DFT-HSE06 predicts that Si$_2$CN$_4$ (space group Aea2) ([100] axis strained uniaxially by -2.4%) has a calculated smallest direct gap of 5.825 eV, an energy relative to the unstrained cell of 3.589 meV/atom and a uniaxial stress, positive in tension of -3.594 GPa. Measurements on LiGaSe2 (I-42d) find a band gap of 3.4 eV (powder, optical band gap). HLE17 gives chalcopyrite LiGaSe$_2$ a calculated smallest direct gap of 2.696 eV.